4H-BaRhO3 (P63/mmc): theory against experiment

Volume: calculated: PBEsol 13.43 Å³/atom; r2SCAN 13.78 Å³/atom | measured: 13.78 Å³/atom (diffraction)